As measured, unstrained InS (Pnnm) has a highest zone-centre phonon of 317.6 cm⁻¹ (single crystal, 300 K, Raman scattering). InS (indium(II) sulfide) (R-3m) (+4.5% [11-20]/[0001] shear strain) was studied in DFT-LDA (remark: without LO-TO splitting), where its highest zone-center phonon frequency equals 302 cm-1.
Within r²SCAN, InBiO₂S (P4mm) (constrained to the BiGaO₂S lattice) (remark: without LO-TO splitting) is found to have a highest zone-center phonon frequency of 641 cm-1.
eta-AuSn4 (Ccce) (+0.8% biaxial strain in the (001) plane) was studied in MACE-MPA-0 (machine-learned potential) (remark: without LO-TO splitting), where its highest zone-center phonon frequency equals 119 cm-1.
Sn₃GeS₂Se₆ (P3m1) (-1.2% [1-100] uniaxial strain) was studied in r²SCAN+D3(BJ) (remark: without LO-TO splitting), where its highest zone-center phonon frequency equals 336 cm-1.
Within PET-OMAD-S (machine-learned potential), CdHg6Te7 (R3m) (on the lattice of MgHg6Te7) (remark: without LO-TO splitting) is found to have a highest zone-center phonon frequency of 150 cm-1.
MgCuRhSc (F-43m) was studied in HSE (remark: without LO-TO splitting), where its highest zone-center phonon frequency equals 286 cm-1.
InHgSc₂ (Fm-3m) was studied in SevenNet-0 (machine-learned potential) (remark: without LO-TO splitting), where its highest zone-center phonon frequency equals 142 cm-1.
Within GGA-PBEsol, TaAu2 (I4/mmm) (remark: without LO-TO splitting) is found to have a highest zone-center phonon frequency of 151 cm-1.
AlScN₂ (Cmmm) was studied in r²SCAN (remark: without LO-TO splitting), where its highest zone-center phonon frequency equals 696 cm-1.
Ga₄P₂BiSb (P-4m2) was studied in PET-OMAD-S (machine-learned potential) (remark: without LO-TO splitting), where its highest zone-center phonon frequency equals 323 cm-1.
SbNS₂Cl₆ (Immm) (under 2 GPa pressure) was studied in rVV10 (remark: without LO-TO splitting), where its highest zone-center phonon frequency equals 1470 cm-1.
Within GGA-PBEsol, W2B (I4/mcm) (-0.75% biaxial strain in the (110) plane) (remark: without LO-TO splitting) is found to have a highest zone-center phonon frequency of 602 cm-1.
Within PET-OMat-S (machine-learned potential), TiBiTe2 (P-6m2) (remark: without LO-TO splitting) is found to have a highest zone-center phonon frequency of 296 cm-1.
ZnCdSSe (P3m1) ((0001) plane strained biaxially by -2.4%) was studied in HSE (remark: without LO-TO splitting), where its highest zone-center phonon frequency equals 338 cm-1.
Within r²SCAN, VGe₂ (vanadium digermanide) (I4/mmm) (+5.4% [001]/[110] shear strain) (remark: without LO-TO splitting) is found to have a highest zone-center phonon frequency of 262 cm-1.
Within r²SCAN, Al₂InNAs₂ (I-4m2) ((001) plane strained biaxially by +2%) (remark: without LO-TO splitting) is found to have a highest zone-center phonon frequency of 446 cm-1.
MnLiCl₆ (C2/m) was studied in r²SCAN+rVV10 (remark: without LO-TO splitting), where its highest zone-center phonon frequency equals 394 cm-1.
Within HSE06+D3, Kr (krypton) (Pm-3n) (under 3 GPa pressure) (remark: without LO-TO splitting) is found to have a highest zone-center phonon frequency of 136 cm-1.
Within r²SCAN+D3(BJ), PbGe₅P₆ (Cm) (remark: without LO-TO splitting) is found to have a highest zone-center phonon frequency of 382 cm-1.
YSi₂TaS₈ (I-4m2) was studied in MACE-MPA-0 (machine-learned potential) (remark: without LO-TO splitting), where its highest zone-center phonon frequency equals 531 cm-1.
Experiment gives unstrained La2CuO4 (Cmce) a highest zone-centre phonon of 684 cm⁻¹ (10 K, infrared reflectance with Kramers-Kronig analysis). Within GGA-PBEsol, T′-phase lanthanum copper oxide ((110) plane strained biaxially by +3%) (remark: without LO-TO splitting) is found to have a highest zone-center phonon frequency of 470 cm-1.
Within PET-MAD-S 1.6 (machine-learned potential), Ca₂RbCsAs₂ (P4mm) (remark: without LO-TO splitting) is found to have a highest zone-center phonon frequency of 222 cm-1.
Within GGA-PBEsol, SnTiTe (P4/nmm) (remark: without LO-TO splitting) is found to have a highest zone-center phonon frequency of 260 cm-1.
In the lab, LaNbO4 (C2/c) shows a highest zone-centre phonon of 803 cm⁻¹ (at room temperature, by Raman spectroscopy, on a polycrystal). fergusonite lanthanum orthoniobate (C2/c) (uniaxial [001] strain of +1.6%, laterally clamped) was studied in r²SCAN (remark: without LO-TO splitting), where its highest zone-center phonon frequency equals 800 cm-1.